Computed values

Formula	Symmetry	Case	experimental value	Method	Remark	Formation energy per atom [eV/atom]
CdSrF4	P4/nmm, tetragonal	-	-	PET-MAD-S 1.6 (machine-learned potential)	-	-3.38
ScInAl2N4	P4/mmm	-	-	DFT (PBE)	doubtful: it includes the strain energy of another functional's geometry	-0.80
Ga3BAs3Sb	Cm	-	-	PET-OMat-S+D3(BJ) (machine-learned potential)	-	-0.01
Al2InSb3	I-4m2, tetragonal	-	-	LAK	doubtful: it includes the strain energy of another functional's geometry	-0.24
ScCu3In2O6	C2/m	-	-	DFT-LDA	doubtful: it includes the strain energy of another functional's geometry	-1.76
Al2RuNb	I-4m2, tetragonal	-	-	DFT (PBEsol)	-	-0.35
NbTiN2	P4/mmm, tetragonal	-	-	optB88-vdW	-	-1.50
ordered Cd3P0.5As1.5	R-3m, rhombohedral	-	-	r2SCAN meta-GGA	-	0.01
GaAuNI	R3m, rhombohedral	-	-	rSCAN	doubtful: it includes the strain energy of another functional's geometry	0.18
CuTa	R-3m, rhombohedral	-	-	PET-OMAD-S (machine-learned potential)	-	0.26
ZrGa2-type Al2Ti	-	-	-	SevenNet-l3i5 (machine-learned potential)	-	-0.47
NaSr2MnAs3	Cm	-	-	DFT (PBE)	-	-0.74
ordered Re3Si0.5Ge0.5C	P4/mmm, tetragonal	-	-	PET-OMat-S (machine-learned potential)	-	0.50
ordered Hg0.6Zn0.4S0.6Se0.4	R3m, rhombohedral	-	-	SevenNet-l3i5 (machine-learned potential)	-	-0.38
Al2InBAs4	R3m, rhombohedral	-	-	DFT (PBEsol)	doubtful: it includes the strain energy of another functional's geometry	-0.06
TaNb3C4	P-6m2	-	-	PET-OMAD-S (machine-learned potential)	-	-0.43
Ni3Co3Al2	P-6m2	-	-	r2SCAN meta-GGA	doubtful: it includes the strain energy of another functional's geometry	-0.28
GaAlO3	R32	R32 order with 88% unlike pairs	-	DFT (PBEsol)	-	-2.54
Ge2ZrTiO6	R3m	-	-	SevenNet-0 (machine-learned potential)	-	-2.34
ordered Mg0.5Zn0.5O	P-6m2, hexagonal	-	-	r2SCAN meta-GGA	doubtful: it includes the strain energy of another functional's geometry	-2.29
PtTiS2Se2	Pm, monoclinic	-	-	DFT (PBE)	doubtful: it includes the strain energy of another functional's geometry	-0.76
Ge3P4	P31c, trigonal	-	-	r2SCAN meta-GGA	-	0.15
Sb2PAs	R3m, rhombohedral	-	-	DFT (PBE)	-	0.19
Ni3PdCo3Fe	P-4m2, tetragonal	-	-	WC	doubtful: it includes the strain energy of another functional's geometry	0.02
Sn6Mn6Sc	P6/mmm, hexagonal	-	-	PET-OMat-S (machine-learned potential)	-	-0.14
SbS	P63/mmc, hexagonal	-	-	SCAN	-	0.10
Al4Ni15	P4/mmm, tetragonal	-	-	DFT (PBEsol)	-	-0.28
ordered Hf0.5Ti0.5O2	Pmmn, orthorhombic	-	HfTiO4 (orthorhombic alpha-PbO2 type, disordered, Pbcn): formation enthalpy = -2034 kJ/mol, or -3.513 eV/atom (powder, 298 K, oxide-melt solution calorimetry with tabulated oxide enthalpies)	DFT-LDA	doubtful: it includes the strain energy of another functional's geometry	-3.59
NbSr2ScO6	P4/mmm, tetragonal	-	-	MACE-MPA-0 (machine-learned potential)	-	-3.18
Zn7S4Se3	R3m	R3m order with 14% unlike pairs	-	DFT-LDA	-	-0.82
tin disulfide	I-42d, tetragonal	-	SnS2 (berndtite, P-3m1): formation enthalpy = -149.8 kJ/mol (298 K)	PBE+D3(BJ)	-	-0.42
NiRu2TiSi4	Pm, monoclinic	-	-	r2SCAN meta-GGA	doubtful: it includes the strain energy of another functional's geometry	-0.51